DFT results

We ran BEEF-vdW on Be_{Sn} in kesterite Cu2S4SnZn (substituted fraction x = 1/4) (remark: doubtful: the moment doesn't fit the electron count, so bands are partly filled on this k-mesh) and found that its M_tot per cell is 0.618 μ_B and its maximum site-projected spin moment is 0.066 μ_B.
We ran BEEF-vdW on the (100) surface of CaIrTa (space group P4/nmm) (d_slab = 8.9 Å) and found that its work function φ is 3.78 eV.
When Pt5Ta3 (space group Cmmm) is calculated with r²SCAN+rVV10+SOC, the DOS near EF (about ±0.4 eV) is 0.627 states/eV per atom.
When Ca_{Sn}^{0} in Ca3Sn (space group P6_3/mmc) (24-atom cell, Sn-rich growth conditions) is calculated with r²SCAN+SOC, the formation energy E_f is 4.90 eV.
When the (001) surface of CuO8P2Zn2 (space group P-1) (d_slab = 18.4 Å) is calculated with r²SCAN+D3(BJ), the maximum site-projected spin moment is 0.704 μ_B.
When the (010) surface of orthorhombic BeN2Si (space group Pna2_1) (d_slab = 14.4 Å) is calculated with HSE12s, the theoretical lowest direct band-gap energy E_dir is 5.136 eV.
When Pt_{Ca}^{0} in CaGa2Pt2 (space group P4/nmm) (supercell of 30 atoms) is calculated with LDA, the DOS near EF (about ±0.4 eV) is 0.405 states/eV per atom.
When As_{P} in Hg2P4SiSn (space group I-4) (substituted fraction x = 1/16) is calculated with r²SCAN, the cell parameter a is 5.800 Å, the unit-cell parameter c is 11.13 Å, the average nearest-neighbor distance at the 4-coordinate dopant site is 2.560 Å and the ΔV/V (per-atom volumes) is 0.747 %.
We ran GGA-PBEsol on TiIrAl5 (space group P4/mmm) and found that its DOS near EF (about ±0.4 eV) is 0.443 states/eV per atom.
We ran HISS+SOC on the (100) surface of zircon LuO4V (d_slab = 10.5 Å) and found that its EA is 4.02 eV.
We ran HSE06+D3(BJ) on a sheet of NbW2MoS8 (space group Pm) (2 layers) and found that its DOS near EF (about ±0.2 eV) is 0.197 states/eV per atom.
Experiment gives LiTl (Pm-3m) a volume of 20.07 Å³/atom (diffraction). When CsCl-type LiTl is calculated with r²SCAN, the mean atomic volume is 20.6 Å3/atom.
When Rh_{Sr} in perovskite FeO3Sr (substituted fraction x = 1/7) is calculated with HSEsol, the M_tot per cell is 29 μ_B and the maximum site-projected spin moment is 3.734 μ_B.
When the (110) surface of ordered Hf0.5Ti0.5Se2 (space group Imma) (d_slab = 5.2 Å) is calculated with HSE06, the theoretical bandgap energy is 1.56 eV.
We ran GGA-PBEsol on Ti_{Ta}^{0} (site 2 of 2) in C6Nb2Ta3Ti (space group P-1) (supercell of 24 atoms) and found that its DOS near EF (about ±0.4 eV) is 0.336 states/eV per atom.
We ran rVV10 on an atomically thin sheet of Te5Ti (space group Cmcm) (N = 2 layers) and found that its energy of cleavage is 0.36 J m⁻².